First-principles data

LDA gives VMo2NbSe8 in P-6m2 a largest local spin magnetic moment μ_spin of 0.652 μB.

SOGGA11 predicts that wolframite-type NiMoO4 (remark: not the ground state) has a largest local spin magnetic moment μ_spin of 1.528 μB. Experiment gives NiMoO4 (C2/m) an ordered moment of 1.62 μB (for Ni, 1.5 K, neutron powder diffraction).